DFT results

Crystal, Space group, System, Theory, Remark, Calculated band gap [eV], experiment
Rb5H3Cl2, C2/m, "(100) surface, 6.2 Å film", HSE03, -, 2.78, -
YSc2Te4, C2/m, "(001) surface, 19.2 Å film", HSE, -, 0.00, -
Se(110) slab, "Cmcm, #63", film 8.7 angstroms in thickness, r²SCAN, -, 0.00, bulk Se (hexagonal tellurium structure): band gap 1.8 eV (298 K)
In2Ga2AlAs5(100) slab, "I-4m2, #119", film 4.1 angstroms in thickness, HSE12s+SOC, -, 2.05, -
AuBi, -, "(10-10)-oriented film, ~12 Å thick", HISS, -, 0.00, -
ScRu2Ga2(100) slab, "P4/mbm, #127", film 7.0 angstroms in thickness, HSE, -, 0.00, -
Cs3Rb2AuBiSb, "R3m, #160", -, DD-PBE0, -, 1.19, -
BaYb2NiO5(100) slab, "Immm, #71", film 3.7 angstroms in thickness, PBEsol+SOC, 4f levels left out, 0.85, -
NbOBr2, C2, -, rVV10, -, 0.79, -
In4AlP3Sb2, "Imm2, #44", -, r²SCAN, -, 0.55, -
Sc2SbSe, Pnma, "(100) surface, 16.9 Å film", HISS, -, 0.00, -
Pt2Pd3Cu(110) slab, "P4/mmm, #123", film 5.8 angstroms in thickness, HSE, -, 0.00, -
CaAu2GaAl, "P4/nmm, #129", -, rev-vdW-DF2, -, 0.00, -
Ni4ZnAl3(110) slab, "P4/mmm, #123", film 6.1 angstroms in thickness, HSE12, -, 0.00, -
SiBiTe3, "P-31m, #162", "two-dimensional (2D) nanosheet, layer count 2", HSE06+D3, -, 1.66, bulk SiBiTe3 (R-3): band gap 0.25 eV (infrared absorption edge)
HfTiSi, "P-62m, #189", -, WC, -, 0.00, -